Computed values

Compound	Space group	Case	Theory	Volume [Å³/atom]	lab value
InAl4BN6	P3m1	-	LDA	10	-
SnGeSi2O8	Pm	biaxially strained by -1.5% in the (100) plane	r2SCAN	9	-
Pt2Ir2GeSi	P3m1	-	PET-OMat-S (machine-learned potential)	16	-
intermetallic LuInSn	Imma	-	PET-OMAD-S (machine-learned potential)	25	-
TiSiC2	R3m	-	MACE-MPA-0 (machine-learned potential)	12	-
TiSi2O6	C222	-	r2SCAN	16	-
calcite-type ZnCO3	-	-	PBEsol	9	volume = 9.39 Å³/atom (diffraction)
ZrSi5N8	I-4	biaxially strained by -1.5% in the (001) plane	PET-OMAD-S (machine-learned potential)	10	-
Co4Cu	Cm	-	SevenNet-0 (machine-learned potential)	11	-
intermetallic Ti2Mo3Ni	P3m1	at a pressure of 10 GPa	PET-OMAD-S (machine-learned potential)	14	-
ZnCdSSe	Pmm2	biaxially strained by -1.6% in the (001) plane	PBE	24	-
strontium hafnium tin oxide (Sr2HfSnO6)	C2/m	at a pressure of 4 GPa	PBE	13	-
Zr2Ge2TeO	P4mm	-	r2SCAN	19	-
ordered Zr0.8Ti0.2O2	Immm	-	r2SCAN	11	-
titanium silicide (TiSi)	Cmmm	biaxially strained by +0.5% in the (010) plane	PBE	15	-
cadmium mercury telluride (Cd2HgTe3)	C222	-	PBE	36	-